Within HSE06+D3(BJ), FeCl4 [I-42m] is found to have a largest spin moment on one atom of 3.742 μB.
CrBaLi2O4 [I-42m] (spins up-up-down-down) was studied in LDA, where its largest spin moment on one atom equals 1.527 μB and its energy relative to the parallel start equals -1.197 meV per Cr atom.
MoMgF6 [P-31c] (-1.6% biaxial strain in the (0001) plane) was studied in r²SCAN, where its largest spin moment on one atom equals 1.288 μB, its energy relative to the unstrained cell equals 1.226 meV/atom and its mean in-plane stress, positive in tension equals -0.999 GPa.
MnPbIn2Cl6 [R-3] was studied in TASK, where its largest spin moment on one atom equals 4.535 μB.
Co2La3O7 [Cmcm] was studied in PBE+U, where its largest spin moment on one atom equals 2.370 μB.
perovskite TiFeO3 [Pnma] was studied in r²SCAN (remark: not the ground state), where its largest spin moment on one atom equals 3.667 μB. In experiments on TiFeO3 (R-3), the ordered moment is 4 μB (for Fe, approximate, neutron diffraction).
Within HSE06, IrAg2BaF8 [P2/m] (+1.5% biaxial strain in the (100) plane) is found to have a largest spin moment on one atom of 0.805 μB.
Re2Ba6N6O [R-3] was studied in HSE06, where its largest spin moment on one atom equals 0.001 μB.
Within HSE06, Ti2ZrMoO8 [P422] (at 4.5 GPa) is found to have a largest spin moment on one atom of 1.704 μB.
GdSH [P4/nmm] was studied in LDA, where its largest spin moment on one atom equals 6.898 μB.
Within WC+U, β-V2Mn2O7 (-2.4% biaxial strain in the (001) plane, other dimensions held) is found to have a largest spin moment on one atom of 4.374 μB. In experiments on unstrained V2Mn2O7 (alpha, triclinic, P-1), the ordered moment is 5.19 μB (single crystal, for Mn, 4 K, single-crystal neutron diffraction refinement).
Within PBEsol+SOC, CeK3Sb2S8 [P2_1/c] is found to have a largest spin moment on one atom of 0.814 μB and a largest orbital moment on one atom, in size of 0.764 μB.
CrRb3O4 [I-42m] was studied in HSE06, where its largest spin moment on one atom equals 0.957 μB.
VSb3Se8 [R-3m] was studied in HSE06+D3(BJ), where its largest spin moment on one atom equals 2.057 μB.
super-tetragonal FeBiO3 (+2.4% uniaxial strain along [110]) was studied in r²SCAN, where its largest spin moment on one atom equals 3.939 μB. As measured, unstrained FeBiO3 (rhombohedrally distorted perovskite, R3c) has an ordered moment of 4.11 μB (single crystal, for Fe).
Al2CoSr2O6 [C2/m] was studied in HSE06, where its largest spin moment on one atom equals 2.740 μB.
RuScSrBaO6 [F-43m] was studied in TASK (remark: not the ground state), where its largest spin moment on one atom equals 2.098 μB.
Y2MnS4 [Fd-3m] (+3% uniaxial strain along [001]) was studied in HSE06, where its largest spin moment on one atom equals 4.313 μB.
Within PBEsol, PuNa3O4 [Fmmm] (+2.4% biaxial strain in the (001) plane) is found to have a largest spin moment on one atom of 2.629 μB, an energy relative to the unstrained cell of 5.839 meV/atom and a mean in-plane stress, positive in tension of 2.905 GPa.
Within DD-r2SCANH, CoAuNa2O4 [Pm] (at 8 GPa) is found to have a largest spin moment on one atom of 1.790 μB.
Within r2SCAN-L, H4CoNBr3 [P6_3] is found to have a largest spin moment on one atom of 2.512 μB.
Co3CdO4 [R-3m] was studied in LDA+U, where its largest spin moment on one atom equals 2.265 μB.
Within LDA, MoKCs2F6 [Fm-3m] (remark: doubtful: the result may have an error that comes from the set-up or the analysis) is found to have a largest spin moment on one atom of 1.645 μB.
Within HSE06, Mn3Si2Te6 [P-31c] (at 4.5 GPa) (remark: not the ground state) is found to have a largest spin moment on one atom of 4.220 μB. When Mn3Si2Te6 (P-31c) at ambient pressure is measured, the ordered moment is 4.55 μB (for Mn, neutron diffraction).